Calculated properties

## cubic ordered InSb0.75As0.25 in P-43m
PBEsol results
mean atomic volume: 33 Å³ per atom

## wurtzite ZnO in P63mc
PET-MAD-S 1.6 (machine-learned potential) results
mean atomic volume: 12 Å³ per atom
expt.: volume = 11.90 Å³/atom (293 K, diffraction)

## Pb2ZrNbO6 in P4mm
PBEsol results
mean atomic volume: 14 Å³ per atom

## orthorhombic osmium diantimonide in Pnnm, +2% uniaxial strain along [100]
r2SCAN results
mean atomic volume: 22 Å³ per atom
expt.: unstrained OsSb2 (Pnnm): volume = 20.95 Å³/atom (diffraction)

## monoclinic niobium oxide diiodide in C2, -3% uniaxial strain along [001]
LDA results
remark: doubtful
mean atomic volume: 25 Å³ per atom

## WC-type hafnium nitride
LDA results
mean atomic volume: 11 Å³ per atom
expt.: HfN (Fm-3m): volume = 11.53 Å³/atom (diffraction)

## hexagonal Pt3AgCuIn in P-6m2, at 2.5 GPa
PET-OMat-S (machine-learned potential) results
mean atomic volume: 16 Å³ per atom

## tetragonal Ta5Ge3 in I4/mcm, +1.2% biaxial strain in the (001) plane
PBEsol results
mean atomic volume: 17 Å³ per atom